Computed values

Formula	Symmetry	Case	Functional	Remark	Result	experiment
GaAl4PSb4	Cm	neutral Al vacancy (next to 1 P and 3 Sb), 30-atom cell	HSE06	-	computed maximum gap around the Fermi energy 0.514 eV; computed ε(lowest unoccupied) − ε(highest occupied) 0.000 eV	-
Sc7NiI12	R-3	neutral Sc vacancy (10-fold site), 40-atom cell	HISS	doubtful	computed maximum gap around the Fermi energy 1.184 eV	-
HfGe3Si2N8	R3m, #160	-	HISS	-	computed maximum gap around the Fermi energy 3.554 eV; computed ε(lowest unoccupied) − ε(highest occupied) 3.554 eV	-
AuAlS2	R-3m, #166	neutral Ar interstitial, 64-atom supercell	DD-r2SCANH	-	computed maximum gap around the Fermi energy 2.636 eV; computed ε(lowest unoccupied) − ε(highest occupied) 2.636 eV	-
beta-MoSi2	P6222	Mg substituting for Si, 1 in 18	HSE06	-	computed maximum gap around the Fermi energy 0.223 eV	-
chalcopyrite AgInS2	-	Ag-site Cd, sublattice concentration 1/8	HSE06	-	computed maximum gap around the Fermi energy 1.267 eV; computed ε(lowest unoccupied) − ε(highest occupied) 0.000 eV	undoped AgInS2 (chalcopyrite, I-42d): band gap = 1.9 eV (298 K, low-temperature form)
Ga4Al4P7As	Cm	-	HSE06	-	computed maximum gap around the Fermi energy 2.151 eV; computed ε(lowest unoccupied) − ε(highest occupied) 2.151 eV	-
K2HgGeSe4	I-42m, #121	-	PBEsol	-	computed maximum gap around the Fermi energy 1.385 eV; computed ε(lowest unoccupied) − ε(highest occupied) 1.385 eV	-
Cd6ZnS2Se5	R3m, #160	neutral vacant Cd site (site 1 of 6), 42-atom supercell	HSE06	doubtful: the moment doesn't fit the electron count, so bands are partly filled on this k-mesh	computed maximum gap around the Fermi energy 1.164 eV; computed ε(lowest unoccupied) − ε(highest occupied) 0.000 eV; net spin magnetic moment per cell 1 μ_B; maximum local spin moment 0.176 μ_B	-
Pt2SSe3	-	neutral vacant Se site (site 6 of 6) in a sheet, 36-atom supercell	HSEsol	-	computed maximum gap around the Fermi energy 0.990 eV; computed ε(lowest unoccupied) − ε(highest occupied) 0.990 eV	-
Ba2CuO2F	R-3m	-	HISS	-	computed maximum gap around the Fermi energy 4.501 eV; computed ε(lowest unoccupied) − ε(highest occupied) 4.501 eV	-
Ba3SrTa2O9	P-3m1, #164	Ta-site Ir, sublattice concentration 1/4	HSE06	-	computed maximum gap around the Fermi energy 2.002 eV; computed ε(lowest unoccupied) − ε(highest occupied) 1.281 eV; net spin magnetic moment per cell 2 μ_B; maximum local spin moment 1.013 μ_B	-
RbTaSBr4	C2, #5	-	HSE06+D3(BJ)	-	computed maximum gap around the Fermi energy 2.980 eV; computed ε(lowest unoccupied) − ε(highest occupied) 2.980 eV	-
CdI2-type SiS2	P-3m1, #164	Si-site Pb, sublattice concentration 1/9	HSE06	-	computed maximum gap around the Fermi energy 1.419 eV; computed ε(lowest unoccupied) − ε(highest occupied) 1.419 eV	-
RbSbO2	C2/c, #15	neutral vacant Sb site, 32-atom supercell	PBE0	-	computed maximum gap around the Fermi energy 2.424 eV; computed ε(lowest unoccupied) − ε(highest occupied) 2.424 eV; net spin magnetic moment per cell 1 μ_B; maximum local spin moment 0.208 μ_B	-
Sr3Sc2Cu2O5Se2	I4/mmm, #139	neutral vacant Sc site, 28-atom supercell	PBEsol	doubtful: the moment doesn't fit the electron count, so bands are partly filled on this k-mesh	computed maximum gap around the Fermi energy 2.091 eV; computed ε(lowest unoccupied) − ε(highest occupied) 0.000 eV	undoped Sr3Sc2Cu2O5Se2 (I4/mmm): band gap = 2.9 eV
Rb3GaF6	P-1, #2	Ga-site Co, sublattice concentration 1/4	HSE06	doubtful: the cell isn't fully relaxed	computed maximum gap around the Fermi energy 4.282 eV; computed ε(lowest unoccupied) − ε(highest occupied) 4.282 eV; net spin magnetic moment per cell 4 μ_B; maximum local spin moment 3.313 μ_B	-
Hg2Zn4SeTe5	P3m1, #156	neutral vacant Te site (site 1 of 5), 36-atom supercell	HSE06	-	computed maximum gap around the Fermi energy 1.075 eV; computed ε(lowest unoccupied) − ε(highest occupied) 1.075 eV	-
Ba2F2BrI	P4mm	Te substituting for Br, 1 in 4	HISS	-	computed maximum gap around the Fermi energy 2.973 eV; computed ε(lowest unoccupied) − ε(highest occupied) 1.681 eV; net spin magnetic moment per cell 1 μ_B; maximum local spin moment 0.736 μ_B	-
CdIn2O4	I4_1/amd, #141	-	DD-r2SCANH	-	computed maximum gap around the Fermi energy 3.397 eV; computed ε(lowest unoccupied) − ε(highest occupied) 3.397 eV	-
Sb2AsS2	C2/m, #12	As-site Al, sublattice concentration 1/6	r2SCAN+D3(BJ)	-	computed maximum gap around the Fermi energy 0.321 eV; computed ε(lowest unoccupied) − ε(highest occupied) 0.321 eV	-
hexagonal Mg3BN3	-	-	M08-HX	-	computed maximum gap around the Fermi energy 4.836 eV; computed ε(lowest unoccupied) − ε(highest occupied) 4.836 eV	-
Mg8Al4Ta4SeN15	P1, #1	-	PBEsol	doubtful: the moment doesn't fit the electron count, so bands are partly filled on this k-mesh	computed maximum gap around the Fermi energy 2.914 eV; computed ε(lowest unoccupied) − ε(highest occupied) 0.000 eV	-
Sr2AlO3H	I4mm, #107	neutral vacant Sr site (next to 4 H and 5 O), 35-atom supercell	HSE06	-	computed maximum gap around the Fermi energy 4.510 eV; computed ε(lowest unoccupied) − ε(highest occupied) 0.000 eV; net spin magnetic moment per cell 2 μ_B; maximum local spin moment 0.296 μ_B	-